First-principles data

Na2RaSnSe4 (I-42m) by DFT (r2SCAN) → heat of formation -1.32 eV per atom
ordered Al0.6In0.4P0.4Sb0.6 (#44) by PET-OMat-S (machine-learned potential) → heat of formation -0.23 eV per atom
Li2NiCu9 (#164) by r2SCAN+rVV10 → heat of formation 0.01 eV per atom
V2Mo3 (#166) by OFR2 (remark: doubtful: it includes the strain energy of another functional's geometry) → heat of formation -0.13 eV per atom
Ge2Si (C2) by DFT-LDA (remark: doubtful: it includes the strain energy of another functional's geometry) → heat of formation 0.16 eV per atom
ordered Ta0.5Nb0.5W2 (#2) by PET-OMAD-S (machine-learned potential) → heat of formation -0.06 eV per atom
ordered Ba0.5Sr0.5 (#164) by WC (remark: doubtful: it includes the strain energy of another functional's geometry) → heat of formation 0.03 eV per atom
Ni3Si4 (#12) by DFT (r2SCAN) → heat of formation -0.36 eV per atom
ordered W0.5Mo0.5SeTe (#12) by rev-vdW-DF2 → heat of formation -0.36 eV per atom
Ti2Te (C2/m) by DFT (PBEsol) → heat of formation -0.53 eV per atom
Hf4TiC2N3 (#71) by r2SCAN+SOC (remark: doubtful: it includes the strain energy of another functional's geometry) → heat of formation -1.61 eV per atom
ZrNiSi2 (#63) by DFT (r2SCAN) → heat of formation -0.78 eV per atom
In4Sc2Ag5Pd (#107) by DFT (r2SCAN) → heat of formation -0.24 eV per atom
ordered Ir2Te2.25S0.75 (#1) by DFT (r2SCAN) → heat of formation -0.25 eV per atom
TaCrAlC (#186) by PET-OMat-S (machine-learned potential) → heat of formation -0.32 eV per atom
CaNb2O6 (calcium metaniobate) (#12) by r2SCAN+D3(BJ)-ATM → heat of formation -3.12 eV per atom; vs lab value: CaNb2O6 (Pbcn): formation enthalpy = -2664 kJ/mol (powder, 298.15 K)
BaSrPt2Te2 (Imm2) by r2SCAN+rVV10 → heat of formation -1.25 eV per atom
ordered LiHf0.25Ti0.75RhPb (#215) by MACE-MPA-0+D3(BJ) (machine-learned potential) → heat of formation -0.47 eV per atom
Sb2Se5 (C2/m) by SCAN+rVV10 → heat of formation -0.07 eV per atom
BaSrAgSbO6 (#82) by LAK → heat of formation -2.00 eV per atom
VNi3 (#194) by RPA@r2SCAN → heat of formation -0.20 eV per atom
BaCaZn (#12) by r2SCAN+SOC (remark: doubtful: it includes the strain energy of another functional's geometry) → heat of formation -0.11 eV per atom
SrRuNiSi2 (#119) by DFT (r2SCAN) → heat of formation -0.66 eV per atom
Cr4AuGaC2 (P-6m2) by MACE-MPA-0 (machine-learned potential) → heat of formation -0.09 eV per atom